Within rev-vdW-DF2, Cu2MnAl Heusler alloy in Fm-3m is found to have a mean atomic volume of 12.8 Å3/atom. In the lab, Cu2MnAl (Fm-3m) shows a volume of 13.17 Å³/atom (diffraction).
Within DFT (PBEsol), CrB-type YSi is found to have a mean atomic volume of 21.1 Å3/atom.